Computed values

## LuAsO4 [No. 141]
DFT (PBE) results
magnetization M: 0.0 μB/atom

## Pb2LuNbO6 [No. 146]
r2SCAN+rVV10 results
cell volume per atom: 14 Å³/atom

## CaOsO3 [No. 62]
DFT (r2SCAN) results
formation energy from the elements: -2.0 eV/atom

## BaLa2S4 [I-42d]
DD-r2SCANH with spin-orbit coupling results
minimum direct energy gap less the fundamental gap with the dielectric-dependent hybrid DD-r²SCANH: 0.00 eV

## LaP [No. 63]
DFT (PBE) results
cell volume per atom: 26 Å³/atom
experimental value: LaP (Fm-3m): volume = 27.34 Å³/atom (diffraction)

## MnFe2CoB4 [Pm]
DFT (r2SCAN) results
largest atom-resolved magnetic moment: 2.36 μ_B
saturation magnetization: 0.00 T
magnitude of the spin polarisation P at the Fermi energy: 0.0 %
energy of the lowest non-ferromagnetic order relative to the ferromagnetic state: -31.5 meV per magnetic atom

## MgZnFe4O8 [R3m]
DFT (r2SCAN) results
crystallographic density D_x: 4.97 g/cc
atomization energy per atom: 5.04 eV/atom

## SrCdHf2O6 [Pmc21]
G0W0 with spin-orbit coupling results
calculated band-gap energy: 4.9 eV